According to r2SCAN meta-GGA, tetragonal Ti₄Al₃Si (I4/mmm, tetragonal) has an atomic volume of 16 Å³ per atom.
At the r²SCAN+rVV10 level, orthorhombic SrCaHf₂O₆ (Pmn2₁, orthorhombic) shows an atomic volume of 13 Å³ per atom.
At the r²SCAN+rVV10 level, SrSn2O3 (Pcca) shows an atomic volume of 22 Å³ per atom.
At the r2SCAN meta-GGA level, Nb3N2 (I4/mmm) shows an atomic volume of 12 Å³ per atom.
At the r²SCAN+rVV10 level, Sr2RhCu (R3m) shows an atomic volume of 31 Å³ per atom.
According to PBE0, Y2Zr5O13 (P1) has an atomic volume of 12 Å³ per atom.
According to r²SCAN+rVV10, tetragonal Sr₄LaAsSe₄ (P4₂/m, tetragonal) has an atomic volume of 30 Å³ per atom.
At the r2SCAN meta-GGA level, orthorhombic GdTiTaO₆ (Pnc2, orthorhombic) shows an atomic volume of 12 Å³ per atom.
According to r2SCAN meta-GGA, monoclinic CuB₂O₄ (P2₁/c, monoclinic) has an atomic volume of 9 Å³ per atom. In the lab, CuB2O4 (I-42d) shows a volume of 8.90 Å³/atom (diffraction).
At the r2SCAN meta-GGA level, ScNbFeAl3 (Cm) shows an atomic volume of 16 Å³ per atom.
According to r²SCAN+rVV10, Ca3Cd2As4 (C2/m) has an atomic volume of 24 Å³ per atom.
At the r²SCAN+U level, tetragonal Ba₂NiIrO₆ (I4/mmm, tetragonal) shows an atomic volume of 13 Å³ per atom.
According to r2SCAN meta-GGA, GaTi4Ge3Te4 (P-42m) has an atomic volume of 22 Å³ per atom.
At the r2SCAN meta-GGA level, tetragonal Nb₄N₅ (P4̄m2, tetragonal) shows an atomic volume of 11 Å³ per atom. In experiments on Nb4N5 (I4/m), the volume is 11.28 Å³/atom (diffraction).
At the r2SCAN meta-GGA level, tetragonal Hf₅Pd₂₅Te₈ (I4/m, tetragonal) shows an atomic volume of 21 Å³ per atom.
According to r²SCANh, monoclinic Ag₄₇S₂₄I (P2/m, monoclinic) has an atomic volume of 21 Å³ per atom.
According to r2SCAN meta-GGA, monoclinic Sn(SO₄)F₂ (P2₁/c, monoclinic) has an atomic volume of 13 Å³ per atom.
At the r²SCAN+rVV10 level, tetragonal Pb₉TiO₁₁ (P4, tetragonal) shows an atomic volume of 18 Å³ per atom.
According to r2SCAN meta-GGA, hexagonal KNbO₂ (P6₃/mmc, hexagonal) has an atomic volume of 13 Å³ per atom.
At the r²SCAN+rVV10 level, SiB31P32 (P-43m) shows an atomic volume of 12 Å³ per atom.
At the r²SCAN+rVV10 level, Na3ScCl6 (P63/mcm) shows an atomic volume of 24 Å³ per atom.
According to r2SCAN meta-GGA, BaTiO3 (P63/mmc) has an atomic volume of 14 Å³ per atom. In experiments on BaTiO3 (R3m), the volume is 12.85 Å³/atom (diffraction).
At the r²SCAN+rVV10 level, rhombohedral Cs₁₂O₃Te₂ (R3̄m, rhombohedral) shows an atomic volume of 50 Å³ per atom.
According to r2SCAN meta-GGA, trigonal NaSrZnSiC₆ (P3̄m1, trigonal) has an atomic volume of 14 Å³ per atom.
According to r2SCAN meta-GGA, tetragonal LaCo₉Ge₄ (I4/mcm, tetragonal) has an atomic volume of 13 Å³ per atom.
At the r2SCAN meta-GGA level, B2 HfRu (Pm-3m) shows an atomic volume of 17 Å³ per atom. Experimentally, it has a volume of 16.77 Å³/atom (diffraction).
According to HSE06 hybrid DFT, RuTaO5 (Cc) has an atomic volume of 11 Å³ per atom.
At the r2SCAN meta-GGA level, orthorhombic PrAlO₃ shows an atomic volume of 11 Å³ per atom. In experiments on PrAlO3 (R-3c), the volume is 10.78 Å³/atom (diffraction).
At the r2SCAN meta-GGA level, triclinic KSr₄GdYAl(BO₃)₆ (P1, triclinic) shows an atomic volume of 12 Å³ per atom.
At the r²SCAN+rVV10 level, cubic Ca₃Ni₃Bi₄ (I4̄3d, cubic) shows an atomic volume of 23 Å³ per atom.
According to revTPSS, triclinic KMo₅SeS₉ (P1̄, triclinic) has an atomic volume of 23 Å³ per atom.
At the r²SCAN+rVV10 level, tetragonal Ba₇Ti₄O₁₅ (I4/mmm, tetragonal) shows an atomic volume of 15 Å³ per atom.